Simulation summary

[rev-vdW-DF2] rhombohedral PdNiSi4(11-20) slab in R-3m, 3.9 Å thick film: electronic density of states near the Fermi level (within about 0.2 eV) = 0.376 states/eV per atom
[PBE+D3] orthorhombic ordered Sn0.5Ge0.5O2(100) slab in Cmmm, 6.5 Å thick film: electron affinity = 6.95 eV
[revPBE+D3(BJ)] trigonal Cd3SSe2 in P-3m1, In_Cd (next to 6 Se), 1 in every 12 substituted: substitution energy E_sub = -0.29 eV
[LDA] hexagonal titanium(IV) carbide (TiC) in P6_3/mmc, V_C⁰, 32-atom cell, C-rich growth conditions (remark: doubtful: it includes the strain energy of another functional's geometry): ΔEf = 1.90 eV
[PBEsol] rhombohedral LiSnTeSe in R3m, Br_Se, 25% Br substitution: electronic density of states near the Fermi level (within about 0.4 eV) = 0.354 states/eV per atom
[rev-vdW-DF2] MgAg2Al in Fm-3m, (110) surface, 6.9 Å film: electronic density of states near the Fermi level (within about 0.2 eV) = 0.352 states/eV per atom
[LDA] tetragonal bismuth oxytelluride (Bi2O2Te) in I4/mmm: lattice parameter a = 3.942 Å, c-axis lattice parameter = 12.52 Å [observed: a = 3.98, c = 12.7 Å (tetragonal layered)]
[rev-vdW-DF2] molybdite (molybdic anhydride), freestanding sheet, 1L: E_vac − E_VBM = 8.68 eV [observed: MoO3 (Pnma): ionisation energy 9.5 eV]
[PBEsol] orthorhombic PdPtGeSi(100) slab in Pmn2_1, 7.1 Å thick film: work function = 4.77 eV
[PBE+D3(BJ)] Pt2SSe2Te in P3m1, sheet, 1 layer (remark: doubtful): electron affinity = 4.86 eV
[MACE-MPA-0 (machine-learned potential)] rhombohedral Ta3CoW2Mo3 in R3: ΔEf = 0.01 eV per atom
[PBEsol] trigonal Li6CdTl5 in P3m1, Sn_Tl (site 5 of 5), 1 in every 15 substituted: substitution energy E_sub = -0.29 eV
[LDA] rhombohedral ordered AlP0.2As0.6Sb0.2(11-20) slab in R3m, 8.2 Å thick film (remark: doubtful: it includes the strain energy of another functional's geometry): surface energy γ = 0.80 J m-2
[rev-vdW-DF2] L10 FeNi in P4/mmm (remark: doubtful: it includes the strain energy of another functional's geometry): mixing energy relative to Fe and Ni in the Fm-3m structure = -90.35 meV per atom
[r2SCAN] NiAs-type NiBi in P63/mmc, (11-20) surface, 10.3 Å film: electronic density of states near the Fermi level (within about 0.4 eV) = 0.596 states/eV per atom
[EAM (force field)] orthorhombic CuAl5 in Cmmm: shear modulus (VRH average) = 56.75 GPa, polycrystalline Young's modulus (Hill) = 151.0 GPa